DFT results

CaNaO2 (P4/mmm) by SevenNet-0 (machine-learned potential) => bulk modulus 72 GPa
Ga4PAs3 (P-43m) by GFN1-xTB (tight binding) (remark: without LO-TO splitting) => top optical phonon 289 cm-1
RbFeCl3 (P6_3/mmc), under biaxial strain of -1% in the (0001) plane by r2SCAN => volume 25.4 Å³/atom
VMo3Ge4Si4 (Imm2) by PBE => volume 14.3 Å³/atom
LiAgCu (Imma) by PBEsol => elastic Debye temperature 319.1 K
SnGeSi2O8 (P1), under biaxial strain of -2.4% in the (001) plane by HSE06@PBE => calculated band gap 4.99 eV
Ni8Ge3Si (Imm2) by PBEsol => lattice constant a 3.946 Å, lattice constant b 9.983 Å, lattice constant c 6.844 Å, density 8.814 g/cm³, mean distance to the nearest neighbour 2.340 Å, shortest distance from Ni to its first shell of neighbours 2.249 Å
tantalum nickel sulfide (Cmcm) by PBE+D3(BJ) (remark: without LO-TO splitting) => top optical phonon 398 cm-1; vs experimental value: highest zone-centre phonon 393 cm⁻¹ (the highest Raman-active mode, by Raman scattering, on a single crystal)
SbGaNAs (Pm) by r2SCAN+D3(BJ) => density of states within about 0.4 eV of the Fermi level 0.191 states/eV per atom
Al4As3Sb (R3m), P = 4 GPa by GFN1-xTB (tight binding) (remark: without LO-TO splitting) => top optical phonon 444 cm-1
ZrTiS2Se2, sheet, +1% uniaxial strain in its plane, at right angles to a shortest lattice vector by PBE => energy relative to the unstrained cell 0.822 meV/atom, uniaxial stress, positive in tension 0.699 N/m
NaSrTa2O6 (Cmmm), under biaxial strain of -2% in the (001) plane by LDA => density of states within about 0.2 eV of the Fermi level 0.169 states/eV per atom, energy relative to the unstrained cell 9.272 meV/atom, mean in-plane stress, positive in tension -5.943 GPa
MgZn4O5 (R3m) by PBEsol => volume 11.8 Å³/atom
33R-carborundum (R3m), -1% [1-100] uniaxial strain by PBE => lattice constant c 83.59 Å, density 3.194 g/cm³, mean distance to the nearest neighbour 1.885 Å, shortest distance from C to its first shell of neighbours 1.884 Å, longest distance from C to its first shell of neighbours 1.903 Å, mean transverse strain 0.147 %; vs experimental value: unstrained SiC (33R, R3m): a = 3.08, c = 83.1 Å; unstrained SiC (6H, P63mc): density 3210 kg/m³ (300 K)
TaMo (Cmmm), under biaxial strain of +1.5% in the (100) plane by PBE => volume 17.2 Å³/atom
SrRuO3 (I4/mcm) by PBE => volume 12.4 Å³/atom; vs experimental value: SrRuO3 (Pnma): volume 12.08 Å³/atom (diffraction)